DFT results

Boltzmann equation in r2SCAN predicts that CaHgO2 (R-3m) has a Wigner coherence term as a fraction of the total lattice thermal conductivity at 300 K (r2SCAN, Boltzmann transport) of 0.99 %, a lattice thermal conductivity anisotropy ratio κ_max/κ_min at 300 K (BTE, r2SCAN) of 1.49, a lattice thermal conductivity along the least conductive direction at 300 K (r2SCAN) of 14.49 W/(m·K), a mean relative phonon linewidth at 300 K (BTE, r2SCAN) of 2.16 % and an average lattice thermal conductivity at 300 K from the Boltzmann transport equation with r2SCAN of 16.84 W/(m·K). Boltzmann equation in r2SCAN predicts that MgAl2O4 spinel (Fd-3m) has a Wigner coherence term as a fraction of the total lattice thermal conductivity at 300 K (r2SCAN, Boltzmann transport) of 3.40 %, a lattice thermal conductivity anisotropy ratio κ_max/κ_min at 300 K (BTE, r2SCAN) of 1.00, a minimum over directions of the lattice thermal conductivity κ_l at 300 K from r2SCAN Boltzmann transport of 35.72 W/(m·K), a mean relative phonon linewidth at 300 K (r2SCAN) of 0.8 % and an average lattice thermal conductivity at 300 K from the Boltzmann transport equation with r2SCAN of 35.72 W/(m·K). Experiment gives it a thermal conductivity of 0.15 W/(cm K), or 15 W/(m K) (spinel, single crystal, 298 K). Boltzmann equation in r2SCAN gives Al4SiC4 (Pnma) a Wigner coherence term as a fraction of the total lattice thermal conductivity at 300 K (r2SCAN, Boltzmann transport) of 4.20 %, a lattice thermal conductivity anisotropy ratio κ_max/κ_min at 300 K (BTE, r2SCAN) of 1.26, a minimum over directions of the lattice thermal conductivity κ_l at 300 K from r2SCAN Boltzmann transport of 16.13 W/(m·K), a mean relative phonon linewidth at 300 K (BTE, r2SCAN) of 1.74 %, an average lattice thermal conductivity at 300 K from the Boltzmann transport equation with r2SCAN of 18.27 W/(m·K) and a direction-averaged κ_L (r2SCAN, 300 K, 20 nm grains) of 6.32 W/(m·K). Boltzmann equation in r2SCAN predicts that ZnBeSi2N4 (I-4) has a Wigner coherence term as a fraction of the total lattice thermal conductivity at 300 K (r2SCAN, Boltzmann transport) of 0.23 %, a κ_ph anisotropy (most conductive over least conductive direction) at T = 300 K in r2SCAN of 1.25, a lattice thermal conductivity along the least conductive direction at 300 K (r2SCAN) of 48.91 W/(m·K), a mean relative phonon linewidth at 300 K (r2SCAN) of 0.4 % and an average lattice thermal conductivity at 300 K from the Boltzmann transport equation with r2SCAN of 53.07 W/(m·K). Boltzmann equation in r2SCAN predicts that BaAl4O7 (C2/c) has a Wigner coherence term as a fraction of the total lattice thermal conductivity at 300 K (r2SCAN, Boltzmann transport) of 7.91 %, a mean relative phonon linewidth at 300 K (r2SCAN) of 1.2 % and a r2SCAN direction-averaged lattice thermal conductivity κ_L at 300 K of 7.04 W/(m·K). Boltzmann equation in r2SCAN gives CuZn3InS5 (P1) a Wigner coherence term as a fraction of the total lattice thermal conductivity at 300 K (r2SCAN, Boltzmann transport) of 1.75 %, a lattice thermal conductivity anisotropy ratio κ_max/κ_min at 300 K (BTE, r2SCAN) of 1.16, a minimum over directions of the lattice thermal conductivity κ_l at 300 K from r2SCAN Boltzmann transport of 11.16 W/(m·K), a mean relative phonon linewidth at 300 K (BTE, r2SCAN) of 1.91 % and a r2SCAN direction-averaged lattice thermal conductivity κ_L at 300 K of 11.93 W/(m·K). Boltzmann equation in r2SCAN+rVV10 gives Ag2ZnSnTe4 (I-4) a Wigner coherence term as a fraction of the total lattice thermal conductivity at 300 K (r2SCAN, Boltzmann transport) of 5.88 %, a lattice thermal conductivity anisotropy ratio κ_max/κ_min at 300 K (BTE, r2SCAN) of 1.04, a minimum over directions of the lattice thermal conductivity κ_l at 300 K from r2SCAN Boltzmann transport of 1.41 W/(m·K), a r2SCAN+vdW average phonon linewidth-to-frequency ratio at 300 K of 4.3 % and an average lattice thermal conductivity at 300 K from the Boltzmann transport equation with r2SCAN of 1.46 W/(m·K). Boltzmann equation in r2SCAN+rVV10 predicts that Cd4Se3S (Pmm2) has a Wigner coherence term as a fraction of the total lattice thermal conductivity at 300 K (r2SCAN, Boltzmann transport) of 1.78 %, a lattice thermal conductivity anisotropy ratio κ_max/κ_min at 300 K (BTE, r2SCAN) of 1.19, a minimum over directions of the lattice thermal conductivity κ_l at 300 K from r2SCAN Boltzmann transport of 5.03 W/(m·K), a mean relative phonon linewidth at 300 K (BTE, r2SCAN) of 2.28 % and an average lattice thermal conductivity at 300 K (r2SCAN+rVV10) of 5.56 W/(m·K). Boltzmann equation in r2SCAN gives CdSiP2 (I-42d) a Wigner coherence term as a fraction of the total lattice thermal conductivity at 300 K (r2SCAN, Boltzmann transport) of 0.73 %, a lattice thermal conductivity anisotropy ratio κ_max/κ_min at 300 K (BTE, r2SCAN) of 1.10, a minimum over directions of the lattice thermal conductivity κ_l at 300 K from r2SCAN Boltzmann transport of 12.02 W/(m·K), a mean relative phonon linewidth at 300 K (BTE, r2SCAN) of 0.82 %, an average lattice thermal conductivity at 300 K from the Boltzmann transport equation with r2SCAN of 12.82 W/(m·K) and a direction-averaged κ_L (r2SCAN, 300 K, 20 nm grains) of 1.94 W/(m·K). Experimentally, CdSiP2 (I-42d) has a thermal conductivity of 13.6 W/(m K) (295 K). Boltzmann equation in r2SCAN predicts that AgCuInGaTe4 (I-4) has a Wigner coherence term as a fraction of the total lattice thermal conductivity at 300 K (r2SCAN, Boltzmann transport) of 2.33 %, a lattice thermal conductivity anisotropy ratio κ_max/κ_min at 300 K (BTE, r2SCAN) of 1.08, a minimum over directions of the lattice thermal conductivity κ_l at 300 K from r2SCAN Boltzmann transport of 3.43 W/(m·K), a mean relative phonon linewidth at 300 K (BTE, r2SCAN) of 2.08 % and a r2SCAN direction-averaged lattice thermal conductivity κ_L at 300 K of 3.6 W/(m·K). Boltzmann equation in r2SCAN gives Ba9Nb2O(CN2)N8 (P-1) a Wigner coherence term as a fraction of the total lattice thermal conductivity at 300 K (r2SCAN, Boltzmann transport) of 43.89 %, a lattice thermal conductivity anisotropy ratio κ_max/κ_min at 300 K (BTE, r2SCAN) of 1.15, a minimum over directions of the lattice thermal conductivity κ_l at 300 K from r2SCAN Boltzmann transport of 0.84 W/(m·K), a mean relative phonon linewidth at 300 K (BTE, r2SCAN) of 5.24 % and an average lattice thermal conductivity at 300 K from the Boltzmann transport equation with r2SCAN of 0.92 W/(m·K). Boltzmann equation in r2SCAN predicts that MgFe2PdO6 (R3) has a Wigner coherence term as a fraction of the total lattice thermal conductivity at 300 K (r2SCAN, Boltzmann transport) of 2.81 % and a mean relative phonon linewidth at 300 K (r2SCAN) of 1.6 %. Boltzmann equation in r2SCAN+rVV10 gives moncheite (platinum ditelluride) a Wigner coherence term as a fraction of the total lattice thermal conductivity at 300 K (r2SCAN, Boltzmann transport) of 0.30 % and a mean relative phonon linewidth at 300 K (BTE, r2SCAN) of 0.46 %. Boltzmann equation in r2SCAN gives Y2SeO6 (P212121) a Wigner coherence term as a fraction of the total lattice thermal conductivity at 300 K (r2SCAN, Boltzmann transport) of 7.48 %, a lattice thermal conductivity anisotropy ratio κ_max/κ_min at 300 K (BTE, r2SCAN) of 1.04, a lattice thermal conductivity along the least conductive direction at 300 K (r2SCAN) of 4.96 W/(m·K), a mean relative phonon linewidth at 300 K (BTE, r2SCAN) of 1.46 % and an average lattice thermal conductivity at 300 K from the Boltzmann transport equation with r2SCAN of 5.06 W/(m·K). Boltzmann equation in r2SCAN predicts that α-calcium zinc phosphate has a Wigner coherence term as a fraction of the total lattice thermal conductivity at 300 K (r2SCAN, Boltzmann transport) of 17.32 %, a lattice thermal conductivity anisotropy ratio κ_max/κ_min at 300 K (BTE, r2SCAN) of 1.52, a lattice thermal conductivity along the least conductive direction at 300 K (r2SCAN) of 1.72 W/(m·K), a mean relative phonon linewidth at 300 K (BTE, r2SCAN) of 3.55 % and an average lattice thermal conductivity at 300 K from the Boltzmann transport equation with r2SCAN of 2.14 W/(m·K). Boltzmann equation in r2SCAN+rVV10 gives Ge(SeO4)2 (C2/c) a Wigner coherence term as a fraction of the total lattice thermal conductivity at 300 K (r2SCAN, Boltzmann transport) of 7.78 %, a lattice thermal conductivity anisotropy ratio κ_max/κ_min at 300 K (BTE, r2SCAN) of 8.99, a minimum over directions of the lattice thermal conductivity κ_l at 300 K from r2SCAN Boltzmann transport of 0.78 W/(m·K), a mean relative phonon linewidth at 300 K (BTE, r2SCAN) of 2.27 % and an average lattice thermal conductivity at 300 K (r2SCAN+rVV10) of 3.04 W/(m·K). Boltzmann equation in r2SCAN predicts that B1 barium telluride has a Wigner coherence term as a fraction of the total lattice thermal conductivity at 300 K (r2SCAN, Boltzmann transport) of 0.54 %, a lattice thermal conductivity anisotropy ratio κ_max/κ_min at 300 K (BTE, r2SCAN) of 1.00, a minimum over directions of the lattice thermal conductivity κ_l at 300 K from r2SCAN Boltzmann transport of 8.32 W/(m·K), a mean relative phonon linewidth at 300 K (BTE, r2SCAN) of 0.96 %, an average lattice thermal conductivity at 300 K from the Boltzmann transport equation with r2SCAN of 8.32 W/(m·K) and a direction-averaged κ_L (r2SCAN, 300 K, 50 nm grains) of 4.5 W/(m·K). Boltzmann equation in r2SCAN predicts that LaOBr (P4/nmm) has a Wigner coherence term as a fraction of the total lattice thermal conductivity at 300 K (r2SCAN, Boltzmann transport) of 2.62 %, a r2SCAN+rVV10 anisotropy ratio (max/min) of the lattice thermal conductivity at 300 K of 3.66, a minimum over directions of the lattice thermal conductivity (LTC) at 300 K using r²SCAN with a dispersion correction of 1.81 W/(m·K), a r2SCAN+vdW average phonon linewidth-to-frequency ratio at 300 K of 1.94 % and a r2SCAN orientation-averaged lattice thermal conductivity κ_lat at T = 300 K (dispersion included for layered and chain crystals) of 5.02 W/(m·K). Boltzmann equation in r2SCAN+rVV10 gives Cd2SiS4 (I-42m) a Wigner coherence term as a fraction of the total lattice thermal conductivity at 300 K (r2SCAN, Boltzmann transport) of 1.84 %, a lattice thermal conductivity anisotropy ratio κ_max/κ_min at 300 K (BTE, r2SCAN) of 1.46, a minimum over directions of the lattice thermal conductivity κ_l at 300 K from r2SCAN Boltzmann transport of 3.29 W/(m·K), a mean relative phonon linewidth at 300 K (BTE, r2SCAN) of 1.75 % and an average lattice thermal conductivity at 300 K from the Boltzmann transport equation with r2SCAN of 3.79 W/(m·K). Boltzmann equation in r2SCAN predicts that CaAl2O4 (P21/m) has a Wigner coherence term as a fraction of the total lattice thermal conductivity at 300 K (r2SCAN, Boltzmann transport) of 3.25 %, a lattice thermal conductivity anisotropy ratio κ_max/κ_min at 300 K (BTE, r2SCAN) of 1.78, a minimum over directions of the lattice thermal conductivity κ_l at 300 K from r2SCAN Boltzmann transport of 12.15 W/(m·K), a mean relative phonon linewidth at 300 K (BTE, r2SCAN) of 1.06 % and a r2SCAN direction-averaged lattice thermal conductivity κ_L at 300 K of 16.68 W/(m·K). Boltzmann equation in r2SCAN predicts that CdInPSe (R3m) has a Wigner coherence term as a fraction of the total lattice thermal conductivity at 300 K (r2SCAN, Boltzmann transport) of 0.48 %, a lattice thermal conductivity anisotropy ratio κ_max/κ_min at 300 K (BTE, r2SCAN) of 1.13, a minimum over directions of the lattice thermal conductivity κ_l at 300 K from r2SCAN Boltzmann transport of 9.82 W/(m·K), a mean relative phonon linewidth at 300 K (BTE, r2SCAN) of 1.43 % and an average lattice thermal conductivity at 300 K from the Boltzmann transport equation with r2SCAN of 10.66 W/(m·K). Boltzmann equation in r2SCAN+rVV10 predicts that alpha-arsenic(III) telluride (C2/m) has a Wigner coherence term as a fraction of the total lattice thermal conductivity at 300 K (r2SCAN, Boltzmann transport) of 10.99 %, a lattice thermal conductivity anisotropy ratio κ_max/κ_min at 300 K (BTE, r2SCAN) of 3.99, a minimum over directions of the lattice thermal conductivity κ_l at 300 K from r2SCAN Boltzmann transport of 0.53 W/(m·K), a mean relative phonon linewidth at 300 K (BTE, r2SCAN) of 2.90 % and an average lattice thermal conductivity at 300 K from the Boltzmann transport equation with r2SCAN of 1.20 W/(m·K). Experiment gives it a thermal conductivity of 0.025 W/(cm K) (300 K, lattice part). Boltzmann equation in r2SCAN+rVV10 predicts that stannum indium sulfide (R3m) has a Wigner coherence term as a fraction of the total lattice thermal conductivity at 300 K (r2SCAN, Boltzmann transport) of 5.65 %, a lattice thermal conductivity anisotropy ratio κ_max/κ_min at 300 K (BTE, r2SCAN) of 1.09, a minimum over directions of the lattice thermal conductivity κ_l at 300 K from r2SCAN Boltzmann transport of 3.32 W/(m·K), a mean relative phonon linewidth at 300 K (BTE, r2SCAN) of 2.54 % and an average lattice thermal conductivity at 300 K from the Boltzmann transport equation with r2SCAN of 3.43 W/(m·K). Boltzmann equation in r2SCAN gives Cu3SbTe4 (I-42m) a Wigner coherence term as a fraction of the total lattice thermal conductivity at 300 K (r2SCAN, Boltzmann transport) of 1.58 % and a mean relative phonon linewidth at 300 K (BTE, r2SCAN) of 1.50 %. Boltzmann equation in r2SCAN gives SrAl2As2O7 (R32) a Wigner coherence term as a fraction of the total lattice thermal conductivity at 300 K (r2SCAN, Boltzmann transport) of 5.00 %, a lattice thermal conductivity anisotropy ratio κ_max/κ_min at 300 K (BTE, r2SCAN) of 1.42, a minimum over directions of the lattice thermal conductivity κ_l at 300 K from r2SCAN Boltzmann transport of 3.43 W/(m·K), a mean relative phonon linewidth at 300 K (r2SCAN) of 1.8 % and an average lattice thermal conductivity at 300 K from the Boltzmann transport equation with r2SCAN of 4.38 W/(m·K). Boltzmann equation in r2SCAN+rVV10 predicts that BaBi2O4 (C2/m) has a Wigner coherence term as a fraction of the total lattice thermal conductivity at 300 K (r2SCAN, Boltzmann transport) of 13.03 %, a lattice thermal conductivity anisotropy ratio κ_max/κ_min at 300 K (BTE, r2SCAN) of 5.53, a minimum over directions of the lattice thermal conductivity (LTC) at 300 K using r²SCAN with a dispersion correction of 0.92 W/(m·K), a r2SCAN+vdW average phonon linewidth-to-frequency ratio at 300 K of 3.7 % and an average lattice thermal conductivity at 300 K from the Boltzmann transport equation with r2SCAN of 2.44 W/(m·K). Boltzmann equation in r2SCAN predicts that ScInO3 (P63cm) has a Wigner coherence term as a fraction of the total lattice thermal conductivity at 300 K (r2SCAN, Boltzmann transport) of 25.20 %, a lattice thermal conductivity anisotropy ratio κ_max/κ_min at 300 K (BTE, r2SCAN) of 1.55, a minimum over directions of the lattice thermal conductivity κ_l at 300 K from r2SCAN Boltzmann transport of 2.27 W/(m·K), a mean relative phonon linewidth at 300 K (BTE, r2SCAN) of 5.09 % and an average lattice thermal conductivity at 300 K from the Boltzmann transport equation with r2SCAN of 2.69 W/(m·K). Boltzmann equation in r2SCAN+rVV10 gives AgIn2AsSe2 (I-4m2) a Wigner coherence term as a fraction of the total lattice thermal conductivity at 300 K (r2SCAN, Boltzmann transport) of 7.30 % and a mean relative phonon linewidth at 300 K (BTE, r2SCAN) of 4.67 %. Boltzmann equation in r2SCAN predicts that γ-diindium triselenide has a Wigner coherence term as a fraction of the total lattice thermal conductivity at 300 K (r2SCAN, Boltzmann transport) of 12.00 %, a κ_ph anisotropy (most conductive over least conductive direction) at T = 300 K in r2SCAN of 1.01, a lattice thermal conductivity along the least conductive direction at 300 K (r2SCAN) of 1.27 W/(m·K), a mean relative phonon linewidth at 300 K (r2SCAN) of 3.1 % and an average lattice thermal conductivity at 300 K from the Boltzmann transport equation with r2SCAN of 1.28 W/(m·K). In experiments on In2Se3 (α1, hexagonal), the thermal conductivity is 1.05 W/(m K) (300 K, lattice part). Boltzmann equation in r2SCAN gives BaZn2O3 (Immm) a Wigner coherence term as a fraction of the total lattice thermal conductivity at 300 K (r2SCAN, Boltzmann transport) of 9.90 %, a κ_ph anisotropy (most conductive over least conductive direction) at T = 300 K in r2SCAN of 1.1, a lattice thermal conductivity along the least conductive direction at 300 K (r2SCAN) of 3.90 W/(m·K), a mean relative phonon linewidth at 300 K (r2SCAN) of 4.8 % and an average lattice thermal conductivity at 300 K from the Boltzmann transport equation with r2SCAN of 4.07 W/(m·K). Boltzmann equation in r2SCAN gives Ba2Mg3F10 (C2/m) a Wigner coherence term as a fraction of the total lattice thermal conductivity at 300 K (r2SCAN, Boltzmann transport) of 40.00 %, a lattice thermal conductivity anisotropy ratio κ_max/κ_min at 300 K (BTE, r2SCAN) of 1.30, a minimum over directions of the lattice thermal conductivity κ_l at 300 K from r2SCAN Boltzmann transport of 1.43 W/(m·K), a mean relative phonon linewidth at 300 K (BTE, r2SCAN) of 4.10 % and a r2SCAN direction-averaged lattice thermal conductivity κ_L at 300 K of 1.7 W/(m·K). Boltzmann equation in r2SCAN gives SrMn2P2 (I4/mmm) a Wigner coherence term as a fraction of the total lattice thermal conductivity at 300 K (r2SCAN, Boltzmann transport) of 1.84 % and a mean relative phonon linewidth at 300 K (BTE, r2SCAN) of 1.23 %.